Task: estimate the r2SCAN result for potassium strontium sulfate (C2).
Answer: cell volume per atom 13.8 Å³/atom

Task: estimate the r2SCAN result for the (111) SrSc₂S₄ surface (Pnma).
Answer: surface energy 0.83 J/m2

Task: estimate the perturbation theory (r2SCAN) result for GaAl₄Sb₅ (Imm2).
Answer: electronic contribution to the dielectric constant as entered in AMSET 11.0

Q: What does r2SCAN give for LiYB (Cmcm)?
A: The net magnetization is 0.00 μ_B/atom.

Q: What does r2SCAN+DMFT at 600 K with a fixed double counting give for Hf₂TaMn₃ (P6₃/mmc) (double counting: fixed, bands: r2scan, kelvin: 600) (remark: with mostly assumed scattering)?
A: The paramagnetic DMFT electronic thermal conductivity at 600 K is 21.4 W/(m K).

Q: What does r2SCAN give for CuNbO₃ (R3̄)?
A: The cell volume per atom is 11.4 Å³/atom.
Experiment gives CuNbO3 (C2/m) a volume of 13.54 Å³/atom (diffraction).

Task: estimate the HSE06 result for Sr4Ti3O10 (I4/mmm).
Answer: calculated band gap Eg 3.36 eV
When Sr4Ti3O10 (I4/mmm) is measured, the band gap is 3.39 eV (film, 49.3 nm, in the basal plane, ellipsometry and reflectivity).

Q: What does r2SCAN with the coupling to phonons give for In₄As₃S (I4̄2m)?
A: The Sommerfeld coefficient γ (r2SCAN, SOC-corrected where applicable) is 7.01 mJ/(mol K²).